According to PBEsol, Os2N3F3 in C2 (remark: doubtful) has a formation energy per atom of -0.45 eV atom⁻¹.
When CaCl2 (Pnnm) is measured, the density is 2.15 g/cm³ (given as specific gravity). At the r²SCAN level, calcium dichloride in P42/mnm shows an a of 6.406 angstrom, a unit-cell parameter c of 4.170 angstrom, a mass density of 2.154 g/cm3 and an avg. NN distance r_NN of 2.744 angstrom.
At the PBE level, CdPbSe2 in P4/mmm (at 4 GPa) shows a volume of 25.2 Å3/atom.
In the lab, CuGaO2 (R-3m) at ambient pressure shows a volume of 11.32 Å³/atom (diffraction). According to PBE+D3(BJ), copper(I) gallium oxide in I4mm (under 8 GPa pressure) has a volume of 11.5 Å3/atom.